Computed values

compound  space group  case  functional  result  expt.
β-molybdenum monoboride  -  -  r2SCAN  atomic volume 10 A^3/atom  MoB (I41/amd): volume = 10.23 Å³/atom (diffraction)
cubic Cs2InGaBr6  #225  -  r2SCAN+rVV10  ΔE_f -1.4 eV atom⁻¹  -
monoclinic CsWO3(OH)  #14  -  HSE06  calculated E_g (direct) 6.38 eV  -
Li3CoO4  P-1  -  r2SCAN+U  crystallographic density D_x 3.69 g/cm3; energy above the lowest-energy combination of other phases 68 meV/atom  -
CrB-type zirconium monosilicide  -  -  BEEF-vdW  net spin moment 0.0 Bohr magnetons per atom  -
cubic SrCaRh4  #216  -  linear response in r2SCAN  electron-phonon coupling strength 2.15  -
triclinic SrS5O16  #1  -  a learned potential, on a structure that the potential relaxed and DFT didn't  V_MLIP (MLIP-relaxed geometry, not DFT-relaxed) 14.57 A^3/atom; MLIP formation energy (MLIP-relaxed structure, no DFT relaxation) -1.584 eV atom⁻¹; MLP-predicted formation energy with respect to competing phases for a structure relaxed by the MLP only, without DFT 31 meV/atom  -
MgAgZn  Imma  wavelength: 350, thickness: 10  PBEsol, for the best-conducting or the mean polarisation  E_pl of the lowest plasmon mode (best-conducting or average polarization) 9.93 eV  -